DFT results

- Ba2Pd(AsO4)2 (C2/m), (10-1) surface, ending in O over O, from the bulk band edges: HSE electron affinity 3.78 eV
- C<sub>2</sub>H<sub>8</sub>Cl<sub>2</sub>CuN<sub>4</sub>(100) surface (C2/c), terminated by CuNCl over N, from the bulk band edges: HSE electron affinity 4.43 eV
- CsMgBr3 (P63/mmc), (21-30) surface, ending in half a plane of Br over Br (out of CsBr), Cs (out of CsBr), half a plane of Br and 2 Mg, from the bulk band edges: HSE electron affinity 1.77 eV
- WO3 (P4/nmm), (001) surface, ending in half a plane of O over W, from the bulk band edges: r²SCAN electron affinity 6.92 eV [measured: WO3 (P21/c): electron affinity 6.4 eV]
- NdMnPO (P4/nmm), (102) surface, ending in MnO over P, from the bulk band edges: r²SCAN (remark: 4f levels left out) electron affinity 2.98 eV
- Al1 N1(110) surface (F-43m), terminated by Al1 N1 over Al1 N1, from the bulk band edges: HSE electron affinity 2.32 eV [measured: Al1 N1 (P63mc): electron affinity 1.9 eV]
- Mg1 O5 Zn4(10-10) surface (P3m1), terminated by Mg<sub>2</sub>Zn<sub>3</sub>O<sub>5</sub> over Zn<sub>5</sub>O<sub>5</sub>, from the bulk band edges: HSE electron affinity 3.71 eV [measured: Zn0.8Mg0.2O (P63mc): electron affinity 3.7 eV (film, UPS and UV-vis Tauc gap)]
- Al1 F5 Tl2(100) surface (Cmcm), terminated by a half layer of Tl over F, from the bulk band edges: HSE electron affinity 1.72 eV
- Cl9 Cs3 Tl2(10-11) surface (R-3c), terminated by Cl (out of CsCl<sub>3</sub>) over CsCl<sub>2</sub> (out of CsCl<sub>3</sub>) and Tl, from the bulk band edges: r2SCAN+rVV10 electron affinity 5.10 eV
- Ca1 Mn2 O6 Sr1(110) surface (Pmc2<sub>1</sub>), terminated by O over a half layer of Mn and O, from the bulk band edges: HSE electron affinity 4.50 eV
- LiBeAs (P4/nmm), (101) surface, ending in Li over Be, from the bulk band edges: r²SCAN electron affinity 2.03 eV
- Cd1 Cl3 K1(101) surface (Pnma), terminated by Cl over K, from the bulk band edges: HSE electron affinity 3.01 eV
- Ag1 Hg1 P1 S4(001) surface (Pc), terminated by a half layer of Hg over S, from the bulk band edges: HSE electron affinity 3.93 eV
- Lu3AlO6 (R-3), (11-20) surface, ending in half a plane of O over Lu, from the bulk band edges: r²SCAN electron affinity 0.59 eV
- Pr1 S6 Y3(30-1) surface (P2<sub>1</sub>/m), terminated by S over 2 S, from the bulk band edges: HSE (remark: 4f levels left out) electron affinity 4.83 eV
- Mo1 O12 Y6(21-34) surface (R-3), terminated by Mo1 O12 Y6 over Mo1 O12 Y6, from the bulk band edges: HSE electron affinity 2.72 eV